First-principles data

| compound | symmetry | case | method | result | experiment |
|---|---|---|---|---|---|
| Ti2TaMn | P4/mmm | (110) surface, 4.2 Å film | DFT-HSE06 | WF 4.25 eV | - |
| NbWS3Te | Pmm2 | Sb substituting for W (10-fold site), 1 in 4 | optB86b-vdW | density of states N(E) averaged over approximately EF ± 0.4 eV 0.408 states/eV per atom | - |
| LiNbO3-type MgTiO3 | R3c | Mn substituting for Ti, 25% Mn | DFT-HSE06 | calculated maximum bandgap in the neighbourhood of the Fermi energy 3.954 eV; calculated ε(lowest unoccupied) − ε(highest occupied) 3.954 eV; total spin moment ms of the cell 3 μ_B; highest spin magnetic moment among all atomic sites 2.696 μ_B | undoped MgTiO3 (R-3): band gap 3.7 eV (298 K) |
| Cu₂NiRh(100) surface | I4̄m2 | 5.5 Å thick film | DFT-PBEsol | avg. NN distance rNN 2.483 angstrom; geometric slab thickness excluding atomic radii 3.633 angstrom; separation of the closest pair of atoms 2.448 angstrom | - |
| Ti₄HfC₂N₃(110) surface | I4mm | 8.6 Å thick film | HISS | calculated bandgap 0.00 eV | - |
| Zn₂AgLa | Pnma | - | DFT-PBEsol | formation enthalpy -0.31 eV/atom | - |
| Al₃Co | P6₃/mmc | - | DFT-PBEsol | density of states N(E) averaged over approximately EF ± 0.2 eV 0.204 states/eV per atom | - |
| GaAg₂SrGe(100) surface | I4mm | 9.0 Å thick film | DFT-HSE06 | density of states N(E) averaged over approximately EF ± 0.2 eV 0.255 states/eV per atom | - |
| Au₂Tm | I4/mmm | - | SevenNet-l3i5 (machine-learned potential) | volume per atom 20.7 Å^3/atom | volume 19.69 Å³/atom (diffraction) |
| BiBaBS₄ | P1̄ | - | DFT-PBEsol | calculated maximum bandgap in the neighbourhood of the Fermi energy 1.661 eV; calculated ε(lowest unoccupied) − ε(highest occupied) 1.661 eV | BiBaBS4 (C2/m): band gap 2.34 eV (experimental value quoted from Geng et al.) |
| FeBe₄Si | F4̄3m | Re(Fe), site fraction 1/8 | DFT-r2SCAN | a-axis length 5.846 angstrom; average distance from the dopant site to its 16 nearest neighbors 2.480 angstrom; volumetric strain based on volume per atom 1.887 % | - |
| Ba3Ti2S7 | I4/mmm | neutral Ba vacancy (9-fold site), 24-atom cell | DFT-HSE06 | calculated maximum bandgap in the neighbourhood of the Fermi energy 0.346 eV; calculated ε(lowest unoccupied) − ε(highest occupied) 0.000 eV | - |